First-principles data

PET-MAD-S 1.6 (machine-learned potential) predicts that Zr3TiSb2As2 (P-3m1) (P3m1 order with 5% unlike pairs) has a volume of 21.7 Å³ per atom.
r2SCAN meta-GGA gives Li₄CdN₂ (C2/m, No. 12) (-2.4% biaxial strain in the (0001) plane) a volume of 10.5 Å³ per atom.
HSE06 hybrid DFT gives KTlCdSiS₄ (I222, No. 23) a volume of 24.9 Å³ per atom.
r2SCAN meta-GGA gives TiMoCo6 (P-6m2) (at 16 GPa) a volume of 10.6 Å³ per atom.
GFN1-xTB (tight binding) gives Ga4Al3NAs6 (R3m) a volume of 21.4 Å³ per atom.
PET-MAD-S 1.6 (machine-learned potential) gives Cu₂GeTe₃ (copper germanium telluride) (Imm2, No. 44) (+0.5% uniaxial strain along [001]) a volume of 26.9 Å³ per atom.
PET-OMAD-S+D3(BJ) (machine-learned potential) gives AuTaBr₆ (R-3, No. 148) (at 2 GPa) a volume of 24.6 Å³ per atom.
r2SCAN meta-GGA gives GdPd₂Al₃ (P6/mmm, No. 191) a volume of 17.6 Å³ per atom. Experiment gives it a volume of 17.60 Å³/atom (diffraction).
GGA-PBEsol predicts that In₃BiO₇ (Cmcm, No. 63) has a volume of 12.8 Å³ per atom.
MS2 gives CaLa₂ZrO₆ (R-3, No. 148) a volume of 14.8 Å³ per atom.
Stillinger-Weber (force field) gives Zn6SSe2Te3 (Pm) (-1.5% biaxial strain in the (001) plane) a volume of 24.7 Å³ per atom.
r2SCAN meta-GGA gives TaNb₁₀ (C2/m, No. 12) (at 10 GPa) a volume of 17.1 Å³ per atom.
GGA-PBEsol gives MoCoNi₂Si₅ (Imm2, No. 44) (+2% biaxial strain in the (100) plane) a volume of 13.6 Å³ per atom.
MACE-MPA-0 (machine-learned potential) predicts that Ga2GeTe (Fdd2) (I-4 order) has a volume of 27.3 Å³ per atom.
rev-vdW-DF2 predicts that CdI2-type SiS2 (P-3m1) (at 4 GPa) has a volume of 16.7 Å³ per atom. As measured, SiS2 (I-42d) at ambient pressure has a volume of 21.34 Å³/atom (diffraction).
PET-OMAD-S (machine-learned potential) gives Hg₃Cu₇ (C2/m, No. 12) (-1.5% uniaxial strain along [001]) a volume of 13.9 Å³ per atom.
PET-OMAD-S (machine-learned potential) predicts that Al₇Sb₅As₂ (R3m, No. 160) has a volume of 27.3 Å³ per atom.
HSE06 hybrid DFT gives HgTe (P63/mmc) (at 2 GPa) (remark: doubtful: it relaxed to a cell whose proportions differ from the given one's by over 8%) a volume of 33.6 Å³ per atom. When HgTe (F-43m) at ambient pressure is measured, the volume is 33.50 Å³/atom (diffraction).
r²SCAN+D3(BJ)-ATM+SOC predicts that rock salt scandium monoantimonide has a volume of 25.0 Å³ per atom. As measured, it has a volume of 24.87 Å³/atom (diffraction).
HISS gives TaNbNi₂Si₂ (Pmn2₁, No. 31) (at 12 GPa) a volume of 12.5 Å³ per atom.
GGA-PBEsol predicts that KNaBi₂Ti₄O₁₂ (Amm2, No. 38) (remark: doubtful: it relaxed to a cell whose proportions differ from the given one's by over 8%) has a volume of 12.5 Å³ per atom.
GGA-PBEsol predicts that Cd5STe4 (R-3m) has a volume of 25.6 Å³ per atom.
MACE-MPA-0 (machine-learned potential) predicts that Hf₂Ir₃Ni₃ (Pmmm, No. 47) (-0.75% biaxial strain in the (010) plane) has a volume of 14.4 Å³ per atom.
r2SCAN meta-GGA gives HgSe (I4/mmm) (remark: doubtful: it relaxed to a cell whose proportions differ from the given one's by over 8%) a volume of 26.3 Å³ per atom. Experiment gives HgSe (F-43m) a volume of 28.07 Å³/atom (diffraction).
rev-vdW-DF2 gives AsS₂ (C2/m, No. 12) a volume of 22.9 Å³ per atom.
PET-OMat-S (machine-learned potential) predicts that Rh5Pt (P-62m) has a volume of 14.4 Å³ per atom.
GGA-PBEsol predicts that Ni4Ag3In3 (P2/m) has a volume of 16.4 Å³ per atom.
r²SCAN+D3(BJ) predicts that CH₅NO₂ (Pc, No. 7) (remark: doubtful: two programs disagree under rVV10) has a volume of 8.4 Å³ per atom.
HSE06 hybrid DFT predicts that BeZnSi₂As₄ (C2, No. 5) has a volume of 20.2 Å³ per atom.
SCAN predicts that KBaHgSb (P-43m, No. 215) has a volume of 36.1 Å³ per atom.
r2SCAN meta-GGA gives CoSn (Pm-3m, No. 221) a volume of 15.4 Å³ per atom.
HSE06 hybrid DFT predicts that VCrC (P-31m, No. 162) has a volume of 10.0 Å³ per atom.